First-principles data

Within r2SCAN+rVV10, monoclinic VS3 in P21/m, monoclinic is found to have a volumetric mass density of 3.43 g/cc, an energy relative to competing phases of 23 meV atom⁻¹ and an atomization energy per atom of 4.33 eV/atom. tetragonal MoVO5 in P4/n, tetragonal was studied in r2SCAN+U+rVV10, where its largest atom-resolved magnetic moment equals 0.67 μ_B, its saturation magnetic polarisation J_s equals 0.00 T and its energy of the lowest non-ferromagnetic order relative to the ferromagnetic state equals -8 meV per magnetic atom. In experiments on MoVO5 (P4/n), the ordered moment is 0.41 μB (for V, 2 K, neutron powder diffraction). Interstitial H in MgBe3Te4 in I-42m was studied in r²SCAN (remark: may include the filling of a band), where its binding energy of a single interstitial H atom equals -1.84 eV. Within r²SCAN, a (10-11) slab of trigonal Sn4CuPt3 in P-3m1, trigonal is found to have a specific surface energy of 1.1 J m-2. monoclinic Zn11PbS12 in C2, monoclinic was studied in r2SCAN+rVV10, where its magnetic moment per atom equals 0.0 Bohr magnetons per atom. rhombohedral Pd3Se6S2 in R-3, rhombohedral was studied in r²SCAN, where its modulus of rigidity equals 22 GPa and its elastic modulus (E) equals 58 GPa. alpha-MoNa2O4 was studied in r2SCAN+rVV10, where its volumetric mass density equals 3.74 g/cc, its energy relative to competing phases equals -100 meV atom⁻¹ and its atomization energy per atom equals 5.07 eV/atom. Experimentally, it has a density of 3.6 g/cm³ (cubic, H1_1 type). Within r²SCAN, tetragonal Ga3NiYCa in I-4m2, tetragonal is found to have a magnetic moment per atom of 0.0 Bohr magnetons per atom. cubic ZrMgF6 was studied in HSEsol, where its heat of formation equals -3.9 eV/atom. BaNi5Ga3 in Cmme was studied in r²SCAN, where its magnetic moment per atom equals 0.0 Bohr magnetons per atom. Within r²SCAN, tetragonal LuSmO2I2 in P4mm, tetragonal is found to have a heat of formation of -2.9 eV/atom. Within r2SCAN+rVV10, monoclinic Al2Hg2Te5 in C2, monoclinic is found to have a volumetric mass density of 6.20 g/cc, an energy relative to competing phases of 4 meV atom⁻¹ and an atomization energy per atom of 2.77 eV/atom. monoclinic Sn3Be2Se3S3Br4 in P2/m, monoclinic was studied in HSE, where its calculated smallest direct band-gap energy E_g,dir equals 1.75 eV. monoclinic BiGeTe3 in C2/m, monoclinic was studied in HSE06 with spin-orbit coupling, where its calculated band-gap energy equals 0.2 eV. Within HSEsol, Ga13Al14Ge2As27 in R3 is found to have a calculated band-gap energy (incl. SOC) of 1.13 eV, a volumetric mass density of 4.56 g/cc and an energy relative to competing phases of 26 meV atom⁻¹. Within r²SCAN, orthorhombic Sc3HoSe in Pbcm, orthorhombic (remark: 4f moments left out; the magnetic order is undecided) is found to have a largest atom-resolved magnetic moment of 0.46 μ_B, a saturation magnetic polarisation J_s of 0.00 T, an absolute DOS spin polarization at E_F of 0.00 % and an energy of the lowest non-ferromagnetic order relative to the ferromagnetic state of 0.0 meV per magnetic atom. hexagonal Hf5Si3 in P63/mcm, hexagonal was studied in r²SCAN, where its elongation of the equilibrium morphology equals 1, its flatness of the equilibrium crystal shape equals 1.14, its area fraction of the dominant facet family in the Wulff shape equals 33 %, its weighted surface energy γ̄ (Wulff shape) equals 2.12 J m-2, its energy of formation of a 5 nm nanocrystal equals -0.484 eV/atom and its Wulff shape sphericity Ψ equals 0.96. Within r²SCAN, cubic NiCaSb in F-43m, cubic is found to have a modulus of rigidity of 26 GPa and an elastic modulus (E) of 69 GPa. triclinic In15B2As15S62F2 in P1, triclinic was studied in r2SCAN+rVV10, where its magnetic moment per atom equals 0.0 Bohr magnetons per atom. Within r2SCAN+rVV10, CsBI4 in F-43m is found to have a compression modulus of 9 GPa. tetragonal Ca3O5C in I4/mcm, tetragonal was studied in r²SCAN, where its E_ST (hole) equals 0.59 eV and its position of the hole polaron level relative to the valence band edge equals 2.17 eV. Within r²SCAN, Sr2PtO4 in Pbca is found to have a compression modulus of 133 GPa. A neutral O vacancy in fergusonite LaNbO4 in C2/c (O-rich) was studied in r²SCAN, where its formation enthalpy equals 6.1 eV. Within r²SCAN, the (01-12) surface of Ba9Pd6N2 in R-3 (remark: may be polar) is found to have a specific surface energy of 0.6 J m-2.